Calculated properties

compound	space group	system	theory	remark	result	measured
orthorhombic Sn2GeSiO8	Cmm2	neutral oxygen-site vacancy (V_O) (site 2 of 4), 24-site supercell, all Δμ = 0 relative to the elemental phases	MACE-MPA-0 (machine-learned potential)	-	defect formation enthalpy ΔH_f 4.16 eV	-
monoclinic Bi3SbTe6	Pm	2D sheet, layer count 1	HSE06@PBE	-	computed smallest direct gap 1.578 eV	-
trigonal Ge5Si2C	P3m1	neutral germanium-site vacancy (V_Ge) (site 3 of 5), periodic cell with 32 atoms	rev-vdW-DF2	-	average DOS within approximately ±0.4 eV of the Fermi level 0.183 states/eV per atom	-
θ-aluminium oxide	C2/m	-	HSE06@PBE	-	computed energy gap 6.29 eV	band gap = 7.4 eV (θ)
ZrPt3SeS7	-	sheet	HSE06@PBE	-	computed energy gap 1.83 eV	-
Mg3Pr	Fm-3m	-	SCAN	not the ground state	computed energy gap 0.00 eV	-
trigonal ordered In0.5Al0.5N(11-20) slab	P3m1	8.3 Å thick film	GGA-PBE	-	⟨d_NN⟩ 1.931 angstrom; extent of the slab's atomic coordinates along the surface normal 7.067 angstrom; smallest interatomic separation 1.818 angstrom	-
β-trisilicon tetranitride(0001) slab	-	5.9 Å thick film	LAK	doubtful: it includes the strain energy of another functional's geometry	surface energy 2.86 J/m^2	Si3N4 (phase not stated): mean surface energy = 1.8 J/m² (powder, clean, not oxidised)
orthorhombic Li2Mg	Cmcm	-	r²SCAN	doubtful	lattice constant a 4.907 angstrom	-
trigonal MgAl2(0001) slab	P-3m1	21.5 Å thick film	GGA-PBEsol	-	surface energy 1.06 J/m^2	-
ZrTiCS	R3m	(11-20) surface, 10.0 Å film	vdW-DF-cx	-	average DOS within approximately ±0.2 eV of the Fermi level 0.355 states/eV per atom	-
monoclinic Ti3CuAl2(001) slab	P2/m	20.4 Å thick film	GGA-PBEsol	-	magnetization M 0.13 Bohr magnetons per atom	-
2H-MoTe2	P63/mmc	sheet, 4 layers	HSE06@PBE	-	computed energy gap 1.22 eV	MoTe2 (P63/mmc): optical gap = 1.1 eV (monolayer, direct)
tetragonal Be12Ti	-	neutral beryllium-site vacancy (V_Be) (14-fold site), 52-atom host supercell, Be-rich regime	GGA-PBE	-	defect formation enthalpy ΔH_f 1.55 eV	-
Ti5Si3	P63/mcm	neutral Si vacancy, 32-atom cell, Si-rich	SevenNet-l3i5 (machine-learned potential)	-	defect formation enthalpy ΔH_f 3.64 eV	-
alpha-quartz silicon(IV) oxide(0001) slab	P3_121	5.4 Å thick film	non-SCC DFTB (tight binding)	-	surface energy 1.60 J/m^2	SiO2 (quartz, P3121): mean surface energy = 0.78 J/m² (powder)
K4HgP2	R-3m	under +0.8% of biaxial strain in the (0001) plane	HSE	-	computed largest gap near E_F 1.620 eV; computed gap between the highest occupied and lowest unoccupied levels 1.620 eV	-
tetragonal molybdenum(IV) oxide(100) slab	-	11.7 Å thick film	optB88-vdW	-	average DOS within approximately ±0.2 eV of the Fermi level 0.593 states/eV per atom; near-E_F spin polarization -6.99 %; largest single-site spin moment (m_max) 1.643 μ_B	-
NbN	-	(10-10) film, about 8 Å thick, with In for the outermost Nb	GGA-PBE	-	⟨d_NN⟩ 2.195 angstrom; out-of-plane distance between the outermost atoms 8.168 angstrom; nearest-neighbor distance between a substituted site and the rest of the film 2.661 angstrom	-
rhombohedral VWCN(11-20) slab	R3m	6.1 Å thick film	GGA-PBEsol	-	electron work function 4.53 eV	-
orthorhombic Cs2ZrPAs(010) slab	Immm	10.7 Å thick film	RPBE	doubtful: it includes the strain energy of another functional's geometry	surface energy 0.18 J/m^2	-
rhombohedral antimony tritelluride	R-3m	2D sheet, 2-layer slab	PET-OMAD-S+D3(BJ) (machine-learned potential)	-	cleavage energy 0.82 J/m^2	-
BiSbSe3	-	neutral selenium-site vacancy (V_Se) (next to 3 Bi and 3 Sb) in a sheet, periodic cell with 35 atoms	LDA	-	CBM depth below vacuum 4.65 eV	-
tetragonal Ba2ZrTiO6	P4mm	-	GGA-PBE	-	formation energy -3.20 eV atom⁻¹	-
monoclinic cadmium tetraphosphide(010) slab	P2_1/c	5.1 Å thick film	revPBE+D3(BJ)	doubtful: the cells may differ in a second way, such as a distortion that only some of them made, so their differences needn't come from the stated change	ionization potential (IP) 5.10 eV	-
B1 lead monotelluride(110) slab	-	9.1 Å thick film	GGA-PBEsol	-	CBM depth below vacuum 3.93 eV	PbTe (Fm-3m): electron affinity = 4.6 eV (photoemission)
hcp elemental ruthenium(10-10) slab	-	14.1 Å thick film	LDA	-	average DOS within approximately ±0.2 eV of the Fermi level 1.214 states/eV per atom	-
rhombohedral LaCo2Ge(11-20) slab	R-3m	6.1 Å thick film	r²SCAN	-	average DOS within approximately ±0.2 eV of the Fermi level 0.836 states/eV per atom	-
Si3Ge5	P-43m	-	r²SCAN	-	theoretical density 4.258 g/cm^3; ⟨d_NN⟩ 2.415 angstrom; lattice constant a 5.588 angstrom; Si–neighbour distance averaged over the 4 closest atoms 2.411 angstrom; Ge–neighbour distance averaged over the 4 closest atoms 2.425 angstrom	-
trigonal GaAl2Sb3	P3m1	neutral antimony-site vacancy (V_Sb) (next to 1 Al and 3 Ga), 24-site supercell, all Δμ = 0 relative to the elemental phases	SevenNet-0+D3(BJ) (machine-learned potential)	-	defect formation enthalpy ΔH_f 2.13 eV	-
Sc7InN8	Cmmm	neutral F interstitial, 32-atom cell, from the pure elements	SevenNet-0+D3(BJ) (machine-learned potential)	-	defect formation enthalpy ΔH_f -0.25 eV	-
D022 VPt3(100) slab	I4/mmm	3.8 Å thick film	GGA-PBE	-	electron work function 5.06 eV	-